Computed values

Crystal	Space group	Case	experiment	Method	Calculated electronic band gap [eV]
defect chalcopyrite HgIn2Te4	I-4	on the r2SCAN+rVV10 structure	band gap = 0.86 eV	HISS	1.57
chalcopyrite silver thioaluminate	I-42d, no. 122	-	band gap = 3.13 eV (chalcopyrite)	vdW-DF2	1.64